Simulation summary

According to DFT (PBEsol), the (11-20) surface plane of ordered MgS0.5Se0.5 (space group No. 166) (thickness t = 3.8 Å) has an ionization energy of 5.3 eV.

According to DFT (PBE), the (11-20) surface plane of zinc silicon diphosphide (ZnSiP2) (space group No. 160) (thickness t = 3.8 Å) has an ionization energy of 5.8 eV.

According to DFT (PBE), a nanosheet of gallium monoselenide (GaSe) has an ionization energy of 5.8 eV.

According to DFT (r2SCAN), the (001) surface plane of caesium triiodide (CsI3) (space group No. 62) (thickness t = 5.2 Å) has an ionization energy of 6.3 eV.

According to HSE06@PBE, the (11-20) surface plane of AlBN2 (space group No. 156) (thickness t = 8.6 Å) has an ionization energy of 6.0 eV.

According to DFT (PBE), a film, in (11-20) orientation, of ordered AlP0.25As0.5Sb0.25 (approximately 8 Å thick, indexed in the ordered unit cell, with N on the outermost Sb sites) has an ionization energy of 5.2 eV.

At the HSE06@PBE level, the (11-20) surface plane of AsGa3P2 (space group No. 156) (thickness t = 3.9 Å) shows an ionization energy of 5.9 eV.

At the DFT (LDA) level, a nanosheet of tungsten(IV) telluride (WTe2) (space group No. 160) (4-layer-thick film) (remark: doubtful) shows an ionization energy of 4.8 eV.

At the PW91 level, the (11-20) surface plane of ordered Hg0.5Zn0.5S0.5Se0.5 (space group No. 156) (thickness t = 4.0 Å) shows an ionization energy of 5.9 eV.

According to PBE+D3, the (010) surface plane of β-bismuth(III) fluoride (thickness t = 10.8 Å) has an ionization energy of 8.5 eV.

At the DFT (LDA) level, a sheet of HfSSe (space group P2/m) (1 layer) shows an ionization energy of 6.0 eV.

According to DFT (PBEsol), the (010) surface of CdAs (space group Pbca) (11.7 Å film) has an ionization energy of 4.6 eV.

At the PBE+D3(BJ) level, a nanosheet of MoS6W2 (space group No. 8) (1L nanosheet) shows an ionization energy of 5.8 eV.

According to PBE+D3(BJ), the (11-20) surface plane of AlGaO3 (space group No. 161) (thickness t = 4.9 Å) has an ionization energy of 6.8 eV.

According to DFT (PBEsol), the (010) surface plane of bismuth triselenide (Bi2Se3) (space group No. 62) (thickness t = 8.2 Å) has an ionization energy of 5.5 eV.

According to hybrid DFT (HSE06), the (001) surface plane of NaCl-type potassium hydride (thickness t = 5.6 Å) has an ionization energy of 4.5 eV.

At the HSE06@PBE level, the (100) surface plane of strontium hydride bromide (SrHBr) (space group No. 129) (thickness t = 10.5 Å) shows an ionization energy of 6.0 eV.

According to DFT (PBEsol), the (010) surface plane of monoclinic caustic soda (thickness t = 8.4 Å) has an ionization energy of 4.2 eV.

At the DFT (LDA) level, the (110) surface plane of chalcopyrite copper indium selenide (space group No. 122) (thickness t = 6.1 Å) shows an ionization energy of 5.3 eV. As measured, CuInSe2 (I-42d) has an ionisation energy of 5.65 eV (single crystal, (011) face, photoelectron spectroscopy).

According to HSE06@PBE, the (11-20) surface plane of Al2As2GaP (space group No. 156) (thickness t = 5.9 Å) has an ionization energy of 5.8 eV.

At the DFT (PBEsol) level, the (11-20) surface of LiAlS2 (space group P3m1) (11.3 Å film) shows an ionization energy of 6.1 eV.

At the hybrid DFT (HSE06) level, a film, in (100) orientation, of sodium zinc antimonide (NaZnSb) (thickness of about 11 Å, with substitution of the outermost Na by K) shows an ionization energy of 3.1 eV.

According to DFT (LDA), the v(S)^{0} defect in a sheet of ordered GeS0.5Se0.5 (simulation box of 36 atoms) (remark: doubtful) has an ionization energy of 4.6 eV.

At the hybrid DFT (HSE06) level, the v(Mo)^{0} defect (next to 3 S and 3 Te) in a sheet of ordered MoSe0.25S0.75Te (simulation box of 36 atoms) (remark: doubtful) shows an ionization energy of 5.8 eV.